{"compound": "orthorhombic SiSe2", "space_group": "Ibam", "system": "+0.75% biaxial strain in the (001) plane", "method": "HSE06@PBE", "calculated direct band gap [eV]": 2.887}
{"compound": "21R-SiC", "method": "DFT-r2SCAN", "mean atomic volume [A^3/atom]": 10.3, "experimental value": "SiC (P3m1): volume = 10.35 Å³/atom (diffraction)"}